Computed values

Sr₂RuSnO₆ [I4/m, no. 87] (+0.8% uniaxial deformation along [001]) was studied in GGA-PBEsol, where its volume equals 13 Å³ per atom.

Within PET-OMAD-S (machine-learned potential), TaSiC2 [P63mc] (P3m1 order with 50% unlike pairs) is found to have a volume of 12 Å³ per atom.

Mg₃ZnO₄ [Pm-3m, no. 221] ((001) biaxial strain, ε = +2%) was studied in GGA-PBE, where its volume equals 10 Å³ per atom.

CaMg2As2 [P-3m1] was studied in PBE+D4, where its volume equals 23 Å³ per atom. Experiment gives it a volume of 23.26 Å³/atom (diffraction).

KTi₂TaO₆ [P4mm, no. 99] (at a pressure of 10 GPa) was studied in GGA-PBE (remark: not the ground state), where its volume equals 12 Å³ per atom.

Zn₃Mn₄O₆F₆ [I-43m, no. 217] was studied in PBE+U, where its volume equals 15 Å³ per atom.

Within PET-MAD-S 1.6 (machine-learned potential), Hf₂MoCN₂ [P3m1, no. 156] is found to have a volume of 11 Å³ per atom.

Within GGA-PBEsol, InSn [Pm-3m, no. 221] is found to have a volume of 26 Å³ per atom.

Within GGA-PBEsol, PbGeTi₂O₆ [P4/mmm, no. 123] (at a pressure of 20 GPa) is found to have a volume of 11 Å³ per atom.

Ta₃Nb₂C₅ [C2/m, no. 12] ((010) biaxial strain, ε = -1.2%) was studied in PET-OMat-S (machine-learned potential), where its volume equals 11 Å³ per atom.

Within GGA-PBEsol, AgAl [R-3m, no. 166] ((0001) biaxial strain, ε = +1.2%) is found to have a volume of 16 Å³ per atom.

Within DFT-LDA, MoGeO₄ [I-4m2, no. 119] is found to have a volume of 11 Å³ per atom.

Within MACE-MPA-0 (machine-learned potential), Mn3Ag2Cu5 [P4/mmm] (+0.8% biaxial strain in the (001) plane) is found to have a volume of 14 Å³ per atom.

Within PET-MAD-S 1.6+D3(BJ) (machine-learned potential), Sb₂Se₂Te [R3m, no. 160] is found to have a volume of 29 Å³ per atom. In experiments on it, the volume is 28.79 Å³/atom (diffraction).

CuAu-ordered Ga₂SbAs was studied in PET-OMat-S (machine-learned potential), where its volume equals 27 Å³ per atom.

CdPO₃ [R3, no. 146] (+2.4% uniaxial deformation along [0001]) was studied in SevenNet-l3i5 (machine-learned potential), where its volume equals 18 Å³ per atom.

Within MACE-MPA-0 (machine-learned potential), HfTiV₂O₈ [Imm2, no. 44] is found to have a volume of 11 Å³ per atom.

Sc3InN4 [P21/m] (+1.5% uniaxial strain along [100]) was studied in SevenNet-l3i5+D3(BJ) (machine-learned potential), where its volume equals 12 Å³ per atom.

Li₂PbMgP₂O₈ [P-3, no. 147] (+0.8% uniaxial deformation along [11-20]) was studied in GGA-PBE, where its volume equals 11 Å³ per atom.

WTi₃Si₄ [Pmm2, no. 25] was studied in GGA-PBE, where its volume equals 15 Å³ per atom.

Within GGA-PBE, TiCr3N4 [Pm-3m] is found to have a volume of 9 Å³ per atom.

SnSi₅C₄Ge₂ [R3, no. 146] was studied in GGA-PBEsol, where its volume equals 14 Å³ per atom.

Within PET-MAD-S 1.6 (machine-learned potential), SnS [Pnma, no. 62] ((100) biaxial strain, ε = +3%) is found to have a volume of 26 Å³ per atom. In the lab, unstrained SnS (Pnma) shows a volume of 24.19 Å³/atom (diffraction).

Within GGA-PBE, Ba₂CaTi₃O₉ [P4/mmm, no. 123] is found to have a volume of 13 Å³ per atom.